| Crystal | Symmetry | System | Method | Remark | Result | measured |
|---|---|---|---|---|---|---|
| orthorhombic Pb3S2Se | Immm, orthorhombic | - | DFT-LDA | - | G_Hill 35.63 GPa; VRH Young's modulus 89.90 GPa; ν (Hill average) 0.262; polycrystalline longitudinal elastic wave velocity vl 3.637 km s⁻¹; transverse elastic wave velocity in the polycrystal 2.066 km s⁻¹; Debye temperature (elastic) 232.8 K | - |
| trigonal BaNiZnF6 (barium nickel zinc fluoride) | P312, trigonal | - | GGA-PBEsol | - | G_Hill 22.19 GPa; VRH Young's modulus 60.10 GPa; elastic stiffness coefficient c11 101.4 GPa; elastic stiffness coefficient c12 59.51 GPa; elastic stiffness coefficient c13 53.46 GPa; elastic stiffness coefficient c33 85.81 GPa | - |
| monoclinic W-Mo compound W5Mo3 | Pm, monoclinic | - | EAM (force field) | - | G_Hill 128.3 GPa; VRH Young's modulus 333.5 GPa; ν (Hill average) 0.299; polycrystalline longitudinal elastic wave velocity vl 5.446 km s⁻¹; transverse elastic wave velocity in the polycrystal 2.915 km s⁻¹; Debye temperature (elastic) 380.1 K | - |
| monoclinic Cu3Al2NiO6 (copper aluminum nickel oxide) | C2/m, monoclinic | - | PET-OMat-S (machine-learned potential) | - | G_Hill 79.32 GPa; VRH Young's modulus 203.3 GPa; highest Gamma-point phonon wavenumber of the calculated cell 726.0 cm⁻¹; energy of mixing ΔE_mix (reference states: CuNiO2 and CuAlO2, both in space group R-3m) -29.14 meV/atom; ν (Hill average) 0.282; polycrystalline longitudinal elastic wave velocity vl 7.048 km s⁻¹ | - |
| monoclinic Ag2HgSiSeTe3 | Cm, monoclinic | - | PET-OMat-S (machine-learned potential) | - | G_Hill 7.58 GPa; VRH Young's modulus 20.89 GPa; ν (Hill average) 0.378; polycrystalline longitudinal elastic wave velocity vl 2.524 km s⁻¹; transverse elastic wave velocity in the polycrystal 1.117 km s⁻¹; Debye temperature (elastic) 119.5 K | - |
| Zr2In | P63/mmc | - | MACE-MPA-0 (machine-learned potential) | - | G_Hill 47.65 GPa; VRH Young's modulus 123.0 GPa; elastic stiffness coefficient c11 154.9 GPa; elastic stiffness coefficient c12 77.80 GPa; elastic stiffness coefficient c13 52.26 GPa; elastic stiffness coefficient c33 206.2 GPa | - |
| orthorhombic Sr2Mn4PbGe3 (strontium manganese lead germanide) | Amm2, orthorhombic | - | PET-OMat-S (machine-learned potential) | - | G_Hill 25.17 GPa; VRH Young's modulus 58.37 GPa; ν (Hill average) 0.160; polycrystalline longitudinal elastic wave velocity vl 3.111 km s⁻¹; transverse elastic wave velocity in the polycrystal 1.980 km s⁻¹; Debye temperature (elastic) 234.1 K | - |
| orthorhombic CsMgAgSe2 (cesium magnesium silver selenide) | Cmme, orthorhombic | - | GGA-PBEsol | - | G_Hill 9.76 GPa; VRH Young's modulus 25.27 GPa; ν (Hill average) 0.295; polycrystalline longitudinal elastic wave velocity vl 2.636 km s⁻¹; transverse elastic wave velocity in the polycrystal 1.422 km s⁻¹ | - |
| monoclinic V4TiO8 (vanadium titanium oxide) | C2/m, monoclinic | - | MACE-MPA-0 (machine-learned potential) | not the ground state | G_Hill 46.69 GPa; VRH Young's modulus 123.2 GPa; ν (Hill average) 0.319; polycrystalline longitudinal elastic wave velocity vl 6.422 km s⁻¹; transverse elastic wave velocity in the polycrystal 3.312 km s⁻¹; Debye temperature (elastic) 490.7 K | - |
| tetragonal LaZn3Si (lanthanum zinc silicide) | P4mm, tetragonal | - | MACE-MPA-0 (machine-learned potential) | - | G_Hill 45.33 GPa; VRH Young's modulus 113.4 GPa; elastic stiffness coefficient c11 123.9 GPa; elastic stiffness coefficient c12 49.23 GPa; elastic stiffness coefficient c13 50.98 GPa; elastic stiffness coefficient c33 134.8 GPa | - |
| trigonal ZrSiC2 | P3m1, trigonal | - | PET-OMat-S+D3(BJ) (machine-learned potential) | - | G_Hill 29.17 GPa; VRH Young's modulus 82.18 GPa; elastic stiffness coefficient c11 244.3 GPa; elastic stiffness coefficient c12 81.49 GPa; elastic stiffness coefficient c13 114.2 GPa; elastic stiffness coefficient c33 240.8 GPa | - |
| monoclinic MgCN2 | C2/m, monoclinic | - | GGA-PBEsol | doubtful: it relaxed to a cell whose proportions differ from the given one's by over 8% | G_Hill 25.61 GPa; VRH Young's modulus 70.92 GPa; elastic stiffness coefficient c11 147.4 GPa; elastic stiffness coefficient c12 45.23 GPa; elastic stiffness coefficient c13 60.40 GPa; elastic stiffness coefficient c33 381.9 GPa | - |
| orthorhombic Fe3CoNi2Ge2 (iron cobalt nickel germanide) | Fmmm, orthorhombic | - | PET-OMat-S (machine-learned potential) | - | G_Hill 58.42 GPa; VRH Young's modulus 154.7 GPa; ν (Hill average) 0.324; polycrystalline longitudinal elastic wave velocity vl 5.112 km s⁻¹; transverse elastic wave velocity in the polycrystal 2.607 km s⁻¹; Debye temperature (elastic) 381.9 K | - |
| rhombohedral Bi6O8S | R-3, rhombohedral | - | SevenNet-0 (machine-learned potential) | - | G_Hill 16.23 GPa; VRH Young's modulus 37.90 GPa; elastic stiffness coefficient c11 45.68 GPa; elastic stiffness coefficient c12 0.81 GPa; elastic stiffness coefficient c13 9.52 GPa; elastic stiffness coefficient c33 40.09 GPa | - |
| monoclinic ZrTiS4Br4 | C2, monoclinic | - | PET-OMat-S+D3(BJ) (machine-learned potential) | - | G_Hill 13.14 GPa; VRH Young's modulus 33.05 GPa; highest Gamma-point phonon wavenumber of the calculated cell 544.4 cm⁻¹; energy of mixing ΔE_mix (reference states: ZrS2Br2 and TiS2Br2, both in space group C2/m) 6.165 meV/atom; ν (Hill average) 0.257 | - |
| monoclinic Cd5Se4Te | C2/m, monoclinic | - | PET-OMAD-S (machine-learned potential) | - | G_Hill 28.36 GPa; VRH Young's modulus 73.83 GPa; ν (Hill average) 0.302; polycrystalline longitudinal elastic wave velocity vl 3.735 km s⁻¹; transverse elastic wave velocity in the polycrystal 1.990 km s⁻¹; Debye temperature (elastic) 231.7 K | - |
| cubic Ir-Rh-Zn-Al compound IrRhZnAl | F-43m, cubic | - | PET-MAD-S 1.6 (machine-learned potential) | - | G_Hill 109.5 GPa; VRH Young's modulus 277.5 GPa; elastic stiffness coefficient c11 325.8 GPa; elastic stiffness coefficient c12 134.7 GPa; elastic stiffness coefficient c44 120.0 GPa; ν (Hill average) 0.267 | - |
| monoclinic HfO2 | - | pressure: 2 GPa | PET-OMAD-S (machine-learned potential) | - | G_Hill 104.2 GPa; VRH Young's modulus 262.6 GPa; ν (Hill average) 0.260; polycrystalline longitudinal elastic wave velocity vl 5.547 km s⁻¹; transverse elastic wave velocity in the polycrystal 3.160 km s⁻¹; Debye temperature (elastic) 467.9 K | HfO2 (P21/c) at ambient pressure: shear modulus = 109.2 GPa (powder, sonic resonance at room temperature), Debye temperature = 484 K (polycrystal, from elastic constants, from sonic-resonance elastic moduli); HfO2 (monoclinic, P21/c) at ambient pressure: Young's modulus = 240 GPa (298 K); HfO2 (phase not stated) at ambient pressure: Poisson's ratio = 0.2 |
| tetragonal NaZnAsO4 | I-4, tetragonal | - | SevenNet-l3i5 (machine-learned potential) | - | G_Hill 16.53 GPa; VRH Young's modulus 43.20 GPa; elastic stiffness coefficient c11 66.10 GPa; elastic stiffness coefficient c12 30.77 GPa; elastic stiffness coefficient c13 31.84 GPa; elastic stiffness coefficient c33 35.42 GPa | - |
| BaSrCd2Zn2 | P-3m1 | - | GGA-PBEsol | - | G_Hill 10.61 GPa; VRH Young's modulus 28.76 GPa; elastic stiffness coefficient c11 62.73 GPa; elastic stiffness coefficient c12 30.62 GPa; elastic stiffness coefficient c13 26.90 GPa; elastic stiffness coefficient c33 30.95 GPa | - |
| Ta2ZrGe6 | C222 | - | SevenNet-l3i5 (machine-learned potential) | - | G_Hill 69.92 GPa; VRH Young's modulus 177.0 GPa; ν (Hill average) 0.266; polycrystalline longitudinal elastic wave velocity vl 4.783 km s⁻¹; transverse elastic wave velocity in the polycrystal 2.701 km s⁻¹; Debye temperature (elastic) 347.1 K | - |
| orthorhombic Ni-Ag compound NiAg3 | Pmmm, orthorhombic | - | EAM (force field) | doubtful: it relaxed to a cell whose proportions differ from the given one's by over 8% | G_Hill 37.41 GPa; VRH Young's modulus 101.3 GPa; ν (Hill average) 0.354; polycrystalline longitudinal elastic wave velocity vl 4.072 km s⁻¹; transverse elastic wave velocity in the polycrystal 1.934 km s⁻¹; Debye temperature (elastic) 257.8 K | - |
| tetragonal Mo-Ir-Zn compound Mo2IrZn | P4/mmm, tetragonal | - | SevenNet-0 (machine-learned potential) | - | G_Hill 46.75 GPa; VRH Young's modulus 132.1 GPa; elastic stiffness coefficient c11 303.3 GPa; elastic stiffness coefficient c12 288.3 GPa; elastic stiffness coefficient c13 185.5 GPa; elastic stiffness coefficient c33 355.6 GPa | - |
| Li2CdCl2Br2 | Cmmm | - | GGA-PBEsol | - | G_Hill 11.29 GPa; VRH Young's modulus 29.42 GPa; ν (Hill average) 0.303; polycrystalline longitudinal elastic wave velocity vl 3.217 km s⁻¹; transverse elastic wave velocity in the polycrystal 1.712 km s⁻¹ | - |
| rhombohedral Ge4S7Te | R3m, rhombohedral | - | PET-MAD-S 1.6 (machine-learned potential) | - | G_Hill 26.98 GPa; VRH Young's modulus 69.56 GPa; elastic stiffness coefficient c11 90.06 GPa; elastic stiffness coefficient c12 32.24 GPa; elastic stiffness coefficient c13 34.33 GPa; elastic stiffness coefficient c33 115.8 GPa | - |
| tetragonal V-Ag-Ga compound VAgGa | P4/nmm, tetragonal | - | PET-MAD-S 1.6 (machine-learned potential) | - | G_Hill 50.00 GPa; VRH Young's modulus 130.7 GPa; elastic stiffness coefficient c11 169.0 GPa; elastic stiffness coefficient c12 103.7 GPa; elastic stiffness coefficient c13 88.80 GPa; elastic stiffness coefficient c33 132.1 GPa | - |
| trigonal La2ZrN3 (lanthanum zirconium nitride) | P-3m1, trigonal | - | PET-OMAD-S (machine-learned potential) | - | G_Hill 74.81 GPa; VRH Young's modulus 192.3 GPa; elastic stiffness coefficient c11 231.4 GPa; elastic stiffness coefficient c12 100.2 GPa; elastic stiffness coefficient c13 97.23 GPa; elastic stiffness coefficient c33 297.8 GPa | - |
| LiMgP | P63mc | - | PET-OMat-S (machine-learned potential) | - | G_Hill 30.18 GPa; VRH Young's modulus 74.50 GPa; elastic stiffness coefficient c11 105.6 GPa; elastic stiffness coefficient c12 34.26 GPa; elastic stiffness coefficient c13 22.78 GPa; elastic stiffness coefficient c33 65.00 GPa | - |
| MnGaP2O8 | C2 | - | GGA-PBEsol | - | G_Hill 24.73 GPa; VRH Young's modulus 55.04 GPa; highest spin magnetic moment among all atomic sites 3.195 Bohr magnetons; ν (Hill average) 0.113; polycrystalline longitudinal elastic wave velocity vl 4.230 km s⁻¹; transverse elastic wave velocity in the polycrystal 2.794 km s⁻¹ | - |
| tetragonal Zn-Sc-Zr compound ZnSc2Zr | P4/mmm, tetragonal | - | PET-MAD-S 1.6 (machine-learned potential) | - | G_Hill 34.87 GPa; VRH Young's modulus 88.83 GPa; elastic stiffness coefficient c11 109.1 GPa; elastic stiffness coefficient c12 43.14 GPa; elastic stiffness coefficient c13 48.94 GPa; elastic stiffness coefficient c33 89.59 GPa | - |
| cubic Na3As (sodium arsenide) | Pm-3m, cubic | - | GGA-PBEsol | - | G_Hill 5.60 GPa; VRH Young's modulus 14.57 GPa; elastic stiffness coefficient c11 35.52 GPa; elastic stiffness coefficient c12 0.56 GPa; elastic stiffness coefficient c44 1.95 GPa | - |
| CaMnS2O8 | C2/m | - | GGA-PBEsol | - | G_Hill 30.81 GPa; VRH Young's modulus 78.19 GPa; highest spin magnetic moment among all atomic sites 4.272 Bohr magnetons; ν (Hill average) 0.269; polycrystalline longitudinal elastic wave velocity vl 5.618 km s⁻¹; transverse elastic wave velocity in the polycrystal 3.158 km s⁻¹ | - |